{"compound": "SrO", "space_group": "Pm", "method": "r2SCAN", "computed E_g [eV]": 1.39, "lab value": "SrO (rocksalt, Fm-3m): band gap 6.1 eV (powder, O K-edge XES and XAS)"}